Simulation summary

HSE06 predicts that a H_i^{0} center in ordered Ba0.5Ca0.5RuO4 (R-3) (periodic cell with 36 atoms) has a calculated largest spacing between adjacent energy levels near the Fermi level of 1.244 eV, a calculated HOMO-LUMO energy gap ΔE_HL of 1.244 eV, a cell spin magnetic moment of 9 μB and a largest local magnetic moment (spin contribution) of 0.991 μB. HSEsol+SOC gives the (100) face of LaCoBN (P4/nmm) (thickness t = 12.9 Å) a DOS within ~0.2 eV of E_F of 0.188 states/eV per atom. PBEsol+D3(BJ)+SOC gives a Te_S center (next to 2 As) in As2S5 (Fdd2) (doped with 10% tellurium) a calculated largest spacing between adjacent energy levels near the Fermi level of 1.748 eV and a calculated HOMO-LUMO energy gap ΔE_HL of 1.748 eV. When undoped As2S5 (amorphous) is measured, the optical gap is 2.2 eV (optical absorption edge). HSE06 gives a Ga_In^{0} center in ordered Sc0.25In0.25Ga0.5N (R-3m) (pure-element reservoirs, 32-atom supercell) (remark: doubtful: it includes the strain energy of another functional's geometry) an E_f of -0.63 eV. r²SCAN predicts that Al4N3P (P3m1) has a lattice constant a of 3.269 angstrom, a cell length c of 10.76 angstrom, a mass density of 3.018 g/cm3, a mean nearest-neighbor separation of 1.942 angstrom and a shortest nearest-neighbor distance of 1.893 angstrom. vdW-DF2 gives LiLuPtGe (F-43m) (remark: doubtful: the gap is so narrow that the bands may be crossed or inverted) a calculated electronic band gap of 0.04 eV. r2SCAN+SOC predicts that a V_Pt^{0} center (12-fold site) in Pt5CuP (P4/mmm) (pure-element reservoirs, 28-atom supercell) (remark: doubtful: it includes the strain energy of another functional's geometry) has an E_f of 1.09 eV. PBEsol predicts that a Cs_i^{0} center in Cs2PdAuO4 (Amm2) (pure-element reservoirs, 32-atom supercell) has an E_f of -1.83 eV. LDA gives an In_Al^{0} center (site 3 of 3) in ordered In0.4Al0.6As (Cm) (periodic cell with 30 atoms) a calculated largest spacing between adjacent energy levels near the Fermi level of 0.671 eV and a calculated HOMO-LUMO energy gap ΔE_HL of 0.671 eV. r²SCAN gives a V_P^{0} center in SrPd2GeP (I4mm) (pure-element reservoirs, 25-atom supercell) an E_f of 2.02 eV. r²SCAN predicts that the (10-10) surface of Mg6Ir2Ag (P-3m1) (7.9 Å film) has a surface formation energy of 1.39 J/m^2. r²SCAN gives a Ni_Ga center (site 2 of 2) in CdGa4O7 (C2/c) (1 out of 8) a substitution energy E_sub of 3.49 eV. r²SCAN predicts that Ni2In3Sn (Pn-3m) (remark: doubtful) has a DOS within ~0.4 eV of E_F of 0.459 states/eV per atom and a ΔH_mix relative to NiSn2 (Fm-3m) and NiIn2 (Fm-3m) of -16.05 meV/atom. r²SCAN gives a Lu_Sn center in alpha-PbO2-type SnO2 (Pbcn) (doped with 25% lutetium) a cell spin magnetic moment of 1 μB and a largest local magnetic moment (spin contribution) of 0.248 μB. r²SCAN predicts that a Ta_Hf center (site 1 of 2) in Hf4ZnC2Sb (P-6m2) (1 out of 16) has a lattice constant a of 3.318 angstrom, a cell length c of 13.94 angstrom, a mean dopant–neighbour distance over the 3 closest atoms of 2.205 angstrom and a relative change in volume per atom of -0.647 %. r²SCAN gives a V_Te^{0} center (site 2 of 3) in ordered Cd0.25Zn0.75S0.25Te0.75 (Pm) (periodic cell with 32 atoms) an average outward movement of the atoms coordinating the defect site of -0.292 angstrom and a largest displacement of a host atom of 0.993 angstrom. PBEsol predicts that the (110) face of V2MoMn (Fm-3m) (thickness t = 6.2 Å) has a total magnetic moment per atom of 0.17 μ_B/atom. r2SCAN+D3(BJ) predicts that the (100) surface of PdAl3 (Pnma) (16.8 Å film) has a DOS within ~0.2 eV of E_F of 0.311 states/eV per atom. SOGGA predicts that the (100) surface of HfNiGe2 (P4/nmm) (7.6 Å film) has a work function Φ of 4.22 eV. HSE06 gives Mn3FeC4 (Pmm2) (remark: doubtful: the cell isn't fully relaxed) a calculated electronic band gap of 0.00 eV. LDA predicts that an Al_Zn center (site 3 of 3) in Ca2Zn4Ga3Si (P-4m2) (1 out of 12) has a DOS within ~0.4 eV of E_F of 0.303 states/eV per atom. DD-r2SCANH predicts that calcium titanate-type MgAl2O4 has a calculated largest spacing between adjacent energy levels near the Fermi level of 9.273 eV and a calculated HOMO-LUMO energy gap ΔE_HL of 9.273 eV. HSE06@PBE gives the (11-20) surface of PbCdSTe (R3m) (4.2 Å film) an E_vac − E_VBM of 5.57 eV. r²SCAN gives a V_O^{0} center (site 3 of 3) in La3InO3 (C2/m) (periodic cell with 28 atoms) an average outward movement of the atoms coordinating the defect site of 0.129 angstrom and a largest displacement of a host atom of 0.187 angstrom. r²SCAN gives TeO3 (R-3c) a strong optical absorption onset E_onset at 10 μm⁻¹ of 3.104 eV, an optical reflectivity at a wavelength of 589 nm of 15.50 %, an index of refraction at 589 nm of 2.299, an extinction coefficient κ (λ = 589 nm) of 0.008, an index of refraction at 193 nm of 1.758 and an extinction coefficient κ (λ = 193 nm) of 0.579. HSE06 gives Cu2CdGeSe4 (Pmn21) (remark: doubtful) a calculated largest spacing between adjacent energy levels near the Fermi level of 0.945 eV. Experiment gives it a band gap of 1.27 eV (powder, external quantum efficiency edge). PBEsol predicts that a Fe_Co center in Cu2CoSiO5 (C2/m) (1 out of 4) (remark: doubtful) has a substitution energy E_sub of -0.85 eV. SevenNet-l3i5 (machine-learned potential) predicts that Cu4Bi4Hf2O8Se3S (Amm2) has a frequency of the highest optical mode at Γ in the computed cell of 594.6 cm-1. r²SCAN predicts that the (100) surface of PtSiS (Pca21) (5.8 Å film) (remark: doubtful) has a calculated smallest direct gap of 2.113 eV. HSE06 predicts that ordered Ba0.75Sr0.25Po (Pm-3m) has a mass density of 6.179 g/cm3, a mean nearest-neighbor separation of 3.553 angstrom, a lattice constant a of 7.106 angstrom, an average nearest-neighbor distance around Ba (CN = 6) of 3.553 angstrom and an average nearest-neighbor distance around Sr (CN = 6) of 3.553 angstrom. HSE06@PBE gives RbYS2 (R-3m) a calculated largest spacing between adjacent energy levels near the Fermi level of 3.380 eV and a calculated HOMO-LUMO energy gap ΔE_HL of 3.380 eV. As measured, RbYS2 (R-3m) has an optical gap of 4.04 eV (at room temperature, from photoluminescence excitation spectra, on an Eu-doped single crystal). HSE06 gives the (11-20) surface of Ni2AgCuAl6 (P3m1) (8.2 Å film) a DOS within ~0.2 eV of E_F of 0.235 states/eV per atom.